DFT results

* intermetallic Pd$_{5}$Ni(10$\bar{1}$0) slab (space group P$\bar{3}$m1), 7.2 Å thin film: PBE surface formation energy 1.6 J/m^2
* beta-Sn$_{3}$N$_{4}$(0001) slab, 6.9 Å thin film: RPBE IP 4.9 eV [measured: Sn3N4 (Fd-3m): ionisation energy 5.9 eV (film)]